HSE06@PBE predicts that the (110) surface of zinc-blende InP (F-43m) (4.2 Å film) has an ionization potential of 5.81 eV. Measurements on the (110) surface of InP (F-43m) find an ionisation energy of 5.85 eV ((110) face, photoemission).

r2SCAN+rVV10 gives MgP2Si (010) (Pna21, No. 33) (8.1 Å thick film) an ionization potential of 5.84 eV.